When NbMoCN in R3m (at 2.5 GPa) is calculated with LDA, the atomic volume is 10 Å³/atom.
When Ga2SSe2 in Imm2 is calculated with r²SCAN+D4, the atomic volume is 24 Å³/atom.
We ran LDA on Mg2Cd3S5 in R3m and found that its atomic volume is 23 Å³/atom.
We ran LAK on TaCr2 in Fd-3m, no. 227 and found that its atomic volume is 14 Å³/atom. Experimentally, TaCr2 (P63/mmc) has a volume of 14.11 Å³/atom (diffraction).